crystal; symmetry; case; method; remark; result; measured
α-GeSe; Pnma; -1.5% uniaxial strain along [001]; r2SCAN+rVV10; doubtful: two programs disagree under rev-vdW-DF2; unit-cell edge length a 11.03 Å; GeSe (Pnma): a = 10.842, b = 3.839, c = 4.395 Å (295 K, powder XRD, on the paper's own axes)
rock-salt AgF; Fm-3m; -; optB86b-vdW; -; atomic volume 15.0 A^3/atom; volume = 14.89 Å³/atom (diffraction)
MoZrTaS₆; -; two-dimensional structure, on the lattice of MoZrTaSe6; LDA (VWN); -; total magnetic moment per atom 0.14 μB per atom; -
rhombohedral TiWC₂; R3̄m; -; MACE-MPA-0 (machine-learned potential); -; frequency of the lowest Γ-point optical mode (negative values denote imaginary frequencies) 95.53 cm^-1; -
monoclinic ordered Sn₀.₅Ge₀.₅S₀.₅Se₀.₅; Pm; +1% biaxial strain in the (001) plane; rev-vdW-DF2; -; "maximum first-shell bond length around selenium 2.821 Å; strain along the (001) plane normal -0.581 %"; -
orthorhombic CuNiO₂; Pmmm; -; DFT-PBE; -; atomic volume 9.4 A^3/atom; -
cubic Ni₂AgSn; Fm3̄m; +1.6% biaxial strain in the (111) plane; DFT-r2SCAN; -; atomic volume 14.6 A^3/atom; -
rock-salt LiCl; -; -; PET-OMAD-S (machine-learned potential); doubtful: it includes the strain energy of another functional's geometry; formation enthalpy -1.87 eV atom⁻¹; formation enthalpy = -408.5 kJ/mol (compiled standard enthalpy)
hexagonal HgS; P6₃mc; -; DFT-HSE06; -; calculated direct gap E_g,dir 0.473 eV; HgS (P3121): band gap = 2.0 eV (red form)
hexagonal ZrMoN₂; P6̄m2; -; DFT (LDA); -; atomic volume 10.5 A^3/atom; -
ordered Zn₀.₅Hg₀.₅Br₂; -; two-dimensional structure, +1.2% biaxial strain in its plane; HSE06@PBE; -; ionization potential (IP) 7.57 eV; -
Ge7S2Se5; C2/m; -; DFT-PBEsol; -; "unit-cell edge length a 16.93 Å; lattice constant b 3.887 Å; c lattice constant 9.516 Å; density 5.535 g/cm^3; mean nearest-neighbour distance 2.713 Å; cell angle beta (conventional cell) 112.0 °"; -
hexagonal ScPbAsBr₂; P6̄m2; -; rVV10; doubtful; m_h* (harmonic average over directions) 0.984 m0; -
monoclinic BeCd₂HgTe₄; Pm; +1.5% biaxial strain in the (010) plane; DFT-PBE; -; "maximum first-shell bond length around mercury 2.897 Å; strain along the (010) plane normal -1.159 %"; -
monoclinic Ge₃Cl₈; P2₁/c; -; rSCAN; doubtful: it includes the strain energy of another functional's geometry; formation enthalpy -0.83 eV atom⁻¹; -
InAlN2; P3m1; +3% uniaxial strain along [0001], other dimensions held; DFT-PBEsol; -; "ΔE vs. the undeformed cell 10.55 meV atom⁻¹; stress along the uniaxial loading direction (positive for tension) 8.854 GPa"; -
C15 HfCo2; Fd-3m; spins ferromagnetic; DFT-r2SCAN; doubtful: it includes the strain energy of another functional's geometry; formation enthalpy -0.31 eV atom⁻¹; HfCo2 (Fd-3m): formation enthalpy = -118.2 kJ/mol (298 K, direct synthesis calorimetry)
Li2AuSn; F-43m; at 1.5 GPa; PET-OMat-S (machine-learned potential); -; atomic volume 17.0 A^3/atom; Li2AuSn (F-43m) at ambient pressure: volume = 16.68 Å³/atom (diffraction)
cubic Nb₃Sb; Pm3̄n; +2% biaxial strain in the (111) plane, other dimensions held; DFT-r2SCAN; -; "mean nearest-neighbour distance 2.753 Å; shortest center-to-vertex distance in the Nb coordination polyhedron 2.676 Å; maximum first-shell bond length around niobium 3.319 Å"; -
monoclinic LiCu₂CoF₇; C2/c; -; DFT-r2SCAN; -; largest local spin magnetic moment μ_spin 2.850 μ_B; -
monoclinic K₄AgAuBi₂; C2/m; -0.5% biaxial strain in the (100) plane; DFT-r2SCAN; -; atomic volume 35.2 A^3/atom; -
tetragonal Cu₂CdTiSe₄; I4̄2m; -; DFT-PBEsol; -; calculated bandgap 0.42 eV; -
ordered WTe₀.₅Se₁.₅; -; two-dimensional structure; DFT-PBEsol; doubtful; CBM effective mass 0.51 m0; -
cubic ZrNi₄Zn; F4̄3m; -1.6% uniaxial strain along [001]; DFT-PBEsol; -; atomic volume 12.4 A^3/atom; -
tetragonal rutile SnO₂; -; -1% biaxial strain in the (001) plane; HSE06@PBE; -; calculated direct gap E_g,dir 2.832 eV; unstrained SnO2 (rutile, P42/mnm): band gap = 3.7 eV (0 K)
orthorhombic MgGa₂GeN₄; Pmm2; +1% biaxial strain in the (001) plane; DFT-PBEsol; -; "ΔE vs. the undeformed cell 1.477 meV atom⁻¹; mean in-plane stress (negative in compression) 2.092 GPa"; -
orthorhombic Cs₂OsCl₃Br₃; Fmm2; -; DFT-PBEsol; -; total magnetic moment per atom 0.22 μB per atom; -
Ti3NbSe8; Pm-3m; at 4.5 GPa; RPBE; -; largest local spin magnetic moment μ_spin 0.376 μ_B; -
orthorhombic MgFeO₂; Pmmm; -; DFT (LDA); -; calculated bandgap 0.00 eV; -
trigonal Mg₃SeTe₂; P3m1; -; PET-OMAD-S+D3(BJ) (machine-learned potential); -; "Hill shear modulus 9.41 GPa; Young's modulus E in the Hill approximation 26.20 GPa; C11 54.81 GPa; C12 37.04 GPa; C13 30.29 GPa; C33 58.11 GPa"; -
Ruddlesden–Popper Sr₃Ir₂O₇; Ccce; +2% uniaxial strain along [100], other dimensions held; DFT-PBEsol; doubtful; DOS near E_F (about ±0.4 eV) 0.518 states/eV per atom; -
MoReS4; -; sheet, +0.75% biaxial strain in its plane; DFT-PBE; -; "mean nearest-neighbour distance 2.397 Å; geometric thickness (center to center of the outermost atoms) 3.228 Å; shortest center-to-vertex distance in the Re coordination polyhedron 2.383 Å; maximum first-shell bond length around rhenium 2.416 Å"; -